Simulation summary

PET-OMAD-S (machine-learned potential) run on WAl3 in I4/mmm finished: volume = 14.9 Å³/atom
MEAM (force field) run on Mn6Co5Ni in Immm finished: volume = 11.4 Å³/atom
PET-OMat-S (machine-learned potential) run on CaFePC in P4/nmm finished: volume = 14.5 Å³/atom
PBEsol run on potassium manganese fluoride in P21/m (remark: not the ground state) finished: volume = 14.5 Å³/atom; vs measured: KMnF3 (Pm-3m): volume 14.66 Å³/atom (190 K, diffraction)
r²SCAN run on Sc5PBi4 in Immm finished: volume = 25.4 Å³/atom
PET-OMAD-S (machine-learned potential) run on YScAgZn in F-43m finished: volume = 20.6 Å³/atom
r²SCAN run on RbYTl2I6 in R3 finished: volume = 48.9 Å³/atom
MACE-MPA-0 (machine-learned potential) run on NbWTi2C4 in C2/m finished: volume = 10.5 Å³/atom
LDA run on Al2AsSb in Pmc21 finished: volume = 25.2 Å³/atom
MACE-MPA-0 (machine-learned potential) run on ZnSiO3 in R3c finished: volume = 8.7 Å³/atom; vs measured: ZnSiO3 (C2/c): volume 11.05 Å³/atom (diffraction)
PBEsol run on cubic magnesium peroxide finished: volume = 9.5 Å³/atom
r2SCAN+SOC run on CuSnSb in F-43m finished: volume = 23.0 Å³/atom